First-principles data

According to vdW-DF2, Sb incorporated on the Sn sublattice (Sb_Sn) in BrCl3Cs2Sn in I4mm, No. 107 (1 in 5) has a computed largest gap near EF of 1.138 eV and a computed E_gap (HOMO-LUMO) of 0.000 eV.
According to HSE06, Y incorporated on the Ca sublattice (Y_Ca) in sodalite-type Al6Ca4O13 (1 in 8) has a computed largest gap near EF of 5.198 eV and a computed E_gap (HOMO-LUMO) of 0.000 eV.
According to r²SCAN, a neutral O interstitial (O_i) in Mn3Rb2S4 in Ibam, No. 72 (36-atom cell) (remark: not the ground state) has a computed largest gap near EF of 0.646 eV and a computed E_gap (HOMO-LUMO) of 0.347 eV.
At the r²SCAN level, a neutral vacancy on the La sublattice (V_La) in LaN2OTa in Pbcm, No. 57 (40-atom cell) shows a computed largest gap near EF of 1.184 eV and a computed E_gap (HOMO-LUMO) of 0.000 eV. When undoped LaN2OTa (perovskite) is measured, the optical gap is 2.0 eV (powder, from absorption onset wavelength, diffuse reflectance).
According to PBEsol+D3(BJ), a neutral O self-interstitial (O_i) in GeNa2O3 in Cm, No. 8 (36-atom cell) has a computed largest gap near EF of 2.220 eV and a computed E_gap (HOMO-LUMO) of 2.220 eV.
At the r2SCAN+D3(BJ) level, a neutral vacancy on the N sublattice (V_N) (site 3 of 4) in AlB6N7 in C2, No. 5 (56-atom cell) shows a computed largest gap near EF of 2.506 eV and a computed E_gap (HOMO-LUMO) of 0.977 eV.
At the HSE12s level, YVO4 in I41/amd shows a computed largest gap near EF of 4.828 eV and a computed E_gap (HOMO-LUMO) of 4.828 eV. In experiments on it, the optical gap is 3.7 eV (powder, 295 K, inflection point of the photoluminescence excitation edge).
At the HSE06 level, Cl substituting for Se (site 2 of 3) in Ba6SSe5 in C2/m (1 in 20) shows a computed largest gap near EF of 2.836 eV and a computed E_gap (HOMO-LUMO) of 0.000 eV.
At the DD-r2SCANH level, Zn incorporated on the Si sublattice (Zn_Si) (site 4 of 4) in 8H-CSi in P63mc, No. 186 (3.12% Zn) (remark: doubtful) shows a computed largest gap near EF of 1.433 eV, a net spin magnetic moment per cell of 0.500 Bohr magnetons and a maximum local spin moment of 0.096 Bohr magnetons. Measurements on undoped CSi (8H, P63mc) find a band gap of 2.86 eV (indirect, exciton gap).
According to TM, Ge incorporated on the Mg sublattice (Ge_Mg) (site 2 of 2) in Mg2O4Si in P-3m1, No. 164 (1 in 12) has a computed largest gap near EF of 3.099 eV and a computed E_gap (HOMO-LUMO) of 3.099 eV. When undoped Mg2O4Si (Pnma) is measured, the optical gap is 8.4 eV (optical absorption and reflectivity).
At the EV93 level, Br incorporated on the Se sublattice (Br_Se) in Ag2CdS2Se2Sn in C2, No. 5 (1 in 8) shows a computed largest gap near EF of 0.352 eV and a computed E_gap (HOMO-LUMO) of 0.000 eV.
At the HSEsol level, Cu2HgSiSe4 in Pmn21 shows a computed largest gap near EF of 1.103 eV and a computed E_gap (HOMO-LUMO) of 1.103 eV.